Computed values

| Crystal | Space group | Case | Functional | Atomic volume [A^3/atom] | expt. |
|---|---|---|---|---|---|
| Pt2IrNiSi4 | Pm | +3% uniaxial strain along [001] | DFT (PBE) | 14.6 | - |
| PtAu₇ | Fm3̄m | - | DFT-LDA | 16.5 | - |
| NiCuIn | P3m1 | - | DFT (PBE) | 14.7 | - |
| Ti₂CSi | Pmmn | - | PET-MAD-S 1.6 (machine-learned potential) | 13.2 | - |
| 2H-SnS2 | P-3m1 | -2.4% uniaxial strain along [1-100] | PBE+D3 | 23.1 | - |
| half-Heusler MgAuSn | - | at 6 gigapascals | DFT (PBEsol) | 20.6 | MgAuSn (F-43m) at ambient pressure: volume = 21.95 Å³/atom (diffraction) |
| MoRu | P6̄m2 | biaxially strained by +2.4% in the (0001) plane | DFT-LDA | 14.5 | - |
| InS | C2/m | - | DFT-LDA | 21.9 | InS (Pnnm): volume = 23.29 Å³/atom (diffraction) |